{"compound": "Ga3RhLa3Ge2", "space_group": "P-62m", "method": "r2SCAN", "volume [Å³ per atom]": 22.5}
{"compound": "LaPtAu2", "space_group": "C2/c", "method": "r2SCAN", "volume [Å³ per atom]": 21.6}
{"compound": "Pt3Rh3Fe2", "space_group": "Pmmm", "method": "r2SCAN", "volume [Å³ per atom]": 14.1}
{"compound": "PdRhHf4", "space_group": "Cmmm", "method": "r2SCAN", "volume [Å³ per atom]": 18.9}
{"compound": "GaCu5Pd6", "space_group": "Cmmm", "method": "r2SCAN", "volume [Å³ per atom]": 13.3}
{"compound": "Ga3Pd4MgCa2", "space_group": "P-4m2", "method": "r2SCAN", "volume [Å³ per atom]": 19.0}
{"compound": "Co5Sr6O15", "space_group": "C2", "method": "r2SCAN+U", "volume [Å³ per atom]": 12.6, "measured": "Co5Sr6O15 (R32): volume 12.74 Å³/atom (diffraction)"}
{"compound": "AuPd3Ca4", "space_group": "Pmm2", "method": "r2SCAN", "volume [Å³ per atom]": 23.7}
{"compound": "Pd9NiNb2", "space_group": "P4/mmm", "method": "r2SCAN", "volume [Å³ per atom]": 14.9}
{"compound": "TaHgSe2", "space_group": "P-6m2", "method": "r2SCAN+rVV10", "volume [Å³ per atom]": 25.2}
{"compound": "Na2CrRh2Se6", "space_group": "C2/m", "method": "r2SCAN", "volume [Å³ per atom]": 22.0}
{"compound": "Al4PtSi", "space_group": "R-3m", "method": "r2SCAN", "volume [Å³ per atom]": 17.5}
{"compound": "In8CuSr2", "space_group": "P4/mmm", "method": "r2SCAN", "volume [Å³ per atom]": 26.0}
{"compound": "Ru2FeSn", "space_group": "Fm-3m", "method": "r2SCAN", "volume [Å³ per atom]": 14.8, "measured": "volume 14.91 Å³/atom (diffraction)"}
{"compound": "C7H3Li2NO4", "space_group": "C2/c", "method": "r2SCAN+rVV10", "volume [Å³ per atom]": 10.4}
{"compound": "CaYGa4", "space_group": "I-4m2", "method": "r2SCAN", "volume [Å³ per atom]": 21.6}
{"compound": "Au4Cu", "space_group": "I4/mmm", "method": "r2SCAN", "volume [Å³ per atom]": 16.3}
{"compound": "Ga3AuY2", "space_group": "Cm", "method": "r2SCAN", "volume [Å³ per atom]": 20.4}
{"compound": "In6PbCl8", "space_group": "R-3", "method": "r2SCAN+rVV10", "volume [Å³ per atom]": 31.8}
{"compound": "Zn2Au4La3", "space_group": "C2/m", "method": "r2SCAN", "volume [Å³ per atom]": 23.6}
{"compound": "InMg3Sr4", "space_group": "P4/mmm", "method": "r2SCAN", "volume [Å³ per atom]": 36.0}
{"compound": "NbNaKOF5", "space_group": "P4/nmm", "method": "r2SCAN", "volume [Å³ per atom]": 16.6, "measured": "NbNaKOF5 (Pna21): volume 15.75 Å³/atom (153 K, diffraction)"}
{"compound": "Ca2AgTlCl6", "space_group": "R3", "method": "r2SCAN+rVV10", "volume [Å³ per atom]": 27.3}
{"compound": "Au4Pd4Mn", "space_group": "I4/mmm", "method": "r2SCAN", "volume [Å³ per atom]": 16.0}
{"compound": "CeCm4N5", "space_group": "R-3m", "method": "r2SCAN", "volume [Å³ per atom]": 16.0}
{"compound": "Cu3AgK2F12", "space_group": "Cm", "method": "r2SCAN", "volume [Å³ per atom]": 14.2}
{"compound": "UDy2Ca3N6", "space_group": "C2/m", "method": "r2SCAN", "volume [Å³ per atom]": 14.7}
{"compound": "Au8La2Ca", "space_group": "C2/m", "method": "r2SCAN", "volume [Å³ per atom]": 22.6}
{"compound": "C7H5Br2NO", "space_group": "P2_12_12_1", "method": "r2SCAN+rVV10", "volume [Å³ per atom]": 12.7}
{"compound": "BaLi2Rb2F7", "space_group": "I4/mmm", "method": "r2SCAN", "volume [Å³ per atom]": 14.7}
{"compound": "In3Pd4Ca", "space_group": "P4/mmm", "method": "r2SCAN", "volume [Å³ per atom]": 18.3}
{"compound": "K2TeS4", "space_group": "C2/m", "method": "r2SCAN+rVV10", "volume [Å³ per atom]": 26.4}